Simulation summary

Zn2CdMgS4 [Pm], +1.5% isotropic strain within the (001) plane | DFT (PBE) | V/N: 23 Å3/atom
SbNiS3 [C2/m], 3 GPa | r2SCAN+rVV10 | V/N: 18 Å3/atom
zinc-blende GaSb [F-43m] | DFT (PBE) | V/N: 30 Å3/atom
SnCdCu2O4 [P-3m1], 3 GPa | PBE+D3(BJ) | V/N: 12 Å3/atom
SnGeSi6O16 [C2], +1% isotropic strain within the (010) plane | rigid-ion Morse (force field) | V/N: 15 Å3/atom
Zn4S2SeTe [P3m1] | PET-OMat-S (machine-learned potential) | V/N: 23 Å3/atom
MgHf2O5 [Cmcm] | DFT (PBE) | V/N: 13 Å3/atom
GeSi5 [Imm2], at 2 GPa | DFT (PBEsol) | V/N: 20 Å3/atom
GaInSc2Se6 [P-6m2] | MACE-MPA-0+D3(BJ) (machine-learned potential) | V/N: 25 Å3/atom
NiPtRu2 [P2/m], 5 GPa | DFT-LDA | V/N: 13 Å3/atom
rock salt GaN [Fm-3m] | r2SCAN+D3(BJ) | V/N: 9 Å3/atom; vs lab value: GaN (P63mc): volume = 11.52 Å³/atom (diffraction)
zinc blende CdTe [F-43m], uniaxially strained by -1% along [001] | PET-OMAD-S (machine-learned potential) | V/N: 34 Å3/atom; vs lab value: unstrained CdTe (F-43m): volume = 34.01 Å³/atom (diffraction)
CsCl-type KI | r2SCAN meta-GGA | V/N: 40 Å3/atom; vs lab value: KI (Fm-3m): volume = 44.09 Å³/atom (diffraction)
RuBiO3 [R3c] | MACE-MPA-0 (machine-learned potential) | V/N: 13 Å3/atom
CsRbClI [P4mm] | optB88-vdW | V/N: 47 Å3/atom
TiSi3O8 [C2] | DFT (PBEsol) | V/N: 17 Å3/atom